CsLaF4 (Pnma)
functional: r2SCAN
magnetic moment per atom: 0.0 μB per atom

Pb2YSbO6 (C2/c)
functional: r2SCAN
mean atomic volume: 14 Å³ per atom
experiment: volume 14.33 Å³/atom (300 K, diffraction)

Hf2Sb (I4/mmm), (110)-oriented surface
functional: PBEsol
surface energy per unit area: 1.5 J m⁻²

Mo20FeSi42 (P2)
functional: r2SCAN
shear modulus μ: 160 GPa
Young's modulus of elasticity: 385 GPa

LiAlTe2 (lithium aluminum ditelluride) (Pna21)
functional: r2SCAN+rVV10
density: 4.03 g/cm^3
ΔE vs. competing phases: -53 meV/atom
cohesive energy Ec: 3.42 eV per atom

InAlGe2Se2 (R3m)
functional: r2SCAN+rVV10
shear modulus μ: 22 GPa
Young's modulus of elasticity: 55 GPa

orthorhombic Ba2SiO4 (Pnma)
functional: r2SCAN
calculated energy band gap: 5.4 eV

KHf4Ta2N9 (P-1)
functional: r2SCAN
mean atomic volume: 16 Å³ per atom

Ag2As2O7 (Fd-3m)
functional: r2SCAN
density: 6.90 g/cm^3
ΔE vs. competing phases: 92 meV/atom
cohesive energy Ec: 3.67 eV per atom
DOS(EF): 0.04 per eV per atom

Nd4SmTbTa2N8 (C2), (20-1) surface
functional: r2SCAN
remark: on the Nd2TbTaN3 side of (20−1), with the saddle 0.31 eV below the gas
r²SCAN barrier height Eb for dissociative chemisorption of gaseous NH3: 0.00 eV

alpha-tellurium(IV) oxide
functional: HSE06
mean atomic volume: 15 Å³ per atom
experiment: volume 14.66 Å³/atom (diffraction)

BaSrNiWO6 (F-43m), (331) surface
functional: r2SCAN
remark: may be polar
surface energy per unit area: 1.2 J m⁻²

In8Ge6BPO28 (Cm), (11-1)-oriented surface
functional: r2SCAN
surface energy per unit area: 1.2 J m⁻²

Y5TaWO12 (C2), neutral W vacancy (V_W), W-rich
functional: r2SCAN
defect formation enthalpy ΔHf: 1.9 eV

LiCuCdSiSe2S2 (C2)
functional: r2SCAN+rVV10
E_form: -0.8 eV per atom

Th2RhCu2 (Cmcm), (131)-oriented surface
functional: PBEsol
work function Φ: 3.5 eV

In2AlN3 (Cmc21)
functional: r2SCAN+rVV10
E_form: -0.7 eV per atom

WMoO6 (Pnma)
functional: r2SCAN+U
magnetic moment per atom: 0.0 μB per atom

CdNi3F8 (R-3)
functional: r2SCAN+U
shear modulus μ: 49 GPa
Young's modulus of elasticity: 130 GPa

Ag3Mg2AsO6 (C2/m)
functional: r2SCAN
shear modulus μ: 47 GPa
Young's modulus of elasticity: 126 GPa

MgZr3N (Pm-3m), neutral N vacancy (V_N), N-rich
functional: r2SCAN
defect formation enthalpy ΔHf: 4.6 eV

SiC (Pnma)
functional: r2SCAN
incompressibility: 224 GPa
experiment: SiC (zinc blende (3C, beta), F-43m): bulk modulus 225 GPa (quoted earlier experiment)

Li2WO4 (lithium tungsten oxide) (Fd-3m)
functional: HSE06
calculated smallest direct band-gap energy Eg,dir: 6.39 eV

WReBe3Si (P63mc)
functional: r2SCAN
density: 11.06 g/cm^3
ΔE vs. competing phases: 121 meV/atom
cohesive energy Ec: 5.53 eV per atom
DOS(EF): 0.48 per eV per atom